Calculated properties

1. hexagonal Hf₁₀In₃Sb₃ (P6̄2m, #189): r²SCAN G 47 GPa, elastic modulus 125 GPa
2. YbO (Fm-3m): r²SCAN G 96 GPa, elastic modulus 231 GPa
3. tetragonal Cu₄Be (I4/mmm, #139): r²SCAN G 54 GPa, elastic modulus 146 GPa
4. GdSb2 (Cmce): r2SCAN+rVV10 G 36 GPa, elastic modulus 90 GPa
5. rhombohedral InB₃O₆ (R3, #146): r²SCAN G 66 GPa, elastic modulus 170 GPa
6. orthorhombic ZrSn₂ (Fddd, #70): r2SCAN+rVV10 G 64 GPa, elastic modulus 157 GPa
7. monoclinic ordered YTe₀.₂Se₀.₈ (C2/m, #12): r2SCAN+rVV10 G 35 GPa, elastic modulus 92 GPa
8. orthorhombic PrAgAs₂ (Pnma, #62): r2SCAN+rVV10 G 48 GPa, elastic modulus 120 GPa
9. orthorhombic Zr₄CuN₂ (Cmcm, #63): r²SCAN G 104 GPa, elastic modulus 261 GPa
10. NiCu2Zn5 (P4/mmm): r2SCAN+rVV10 G 35 GPa, elastic modulus 96 GPa
11. monoclinic YC (C2/m, #12): r²SCAN G 40 GPa, elastic modulus 100 GPa
12. příbramite (CuSbSe₂) (Pnma, #62): r²SCAN G 23 GPa, elastic modulus 59 GPa [expt.: Young's modulus 53 GPa]
13. triclinic Mg₃Fe₄V₆O₂₄ (P1̄, #2): r2SCAN+U G 46 GPa, elastic modulus 120 GPa
14. AuCu3-type ThSn₃: r2SCAN+rVV10 G 32 GPa, elastic modulus 84 GPa
15. orthorhombic Pt₂B (Pnnm, #58): r²SCAN G 63 GPa, elastic modulus 175 GPa
16. monoclinic Ca₂GaGeN (P2₁/m, #11): r²SCAN G 43 GPa, elastic modulus 104 GPa
17. orthorhombic Li₂SnTeO₆ (Pnn2, #34): r2SCAN+rVV10 G 66 GPa, elastic modulus 166 GPa
18. CaFe2O4-type BaLa₂O₄: r2SCAN+rVV10 G 42 GPa, elastic modulus 108 GPa
19. hexagonal SrPd₂In (P6₃/mmc, #194): r²SCAN G 25 GPa, elastic modulus 65 GPa
20. tetragonal SrAgSF (P4/nmm, #129): r2SCAN+rVV10 G 34 GPa, elastic modulus 87 GPa
21. monoclinic NbTe₂ (C2/m, #12): r2SCAN+rVV10 G 26 GPa, elastic modulus 65 GPa
22. tetragonal ZrIn (P4/mmm, #123): r2SCAN+rVV10 G 57 GPa, elastic modulus 145 GPa
23. rhombohedral Au₂Sb₃ (R3̄m, #166): r2SCAN+D4 G 26 GPa, elastic modulus 71 GPa
24. tetragonal YZr₄N₅ (I4/m, #87): r²SCAN G 158 GPa, elastic modulus 390 GPa
25. hexagonal LiCu₂Sn (P6₃/mmc, #194): PBEsol G 49 GPa, elastic modulus 125 GPa
26. tetragonal Co₂Pd (I4/mmm, #139): r²SCAN G 89 GPa, elastic modulus 230 GPa
27. LaAg3S3 (R-3): r²SCAN G 22 GPa, elastic modulus 58 GPa
28. tetragonal Cu₁₆Mg₈Sn₇RuTe₃₂ (I4̄2m, #121): r2SCAN+rVV10 G 19 GPa, elastic modulus 52 GPa
29. ReIrGa2 (Fm-3m): r²SCAN G 83 GPa, elastic modulus 224 GPa
30. orthorhombic Fe₅Co₆Al (Immm, #71): r²SCAN G 122 GPa, elastic modulus 304 GPa
31. wallisite TlPbCuAs₂S₅: r2SCAN+rVV10 G 14 GPa, elastic modulus 36 GPa
32. trigonal LaGeI (P3̄m1, #164): r2SCAN+rVV10 G 12 GPa, elastic modulus 31 GPa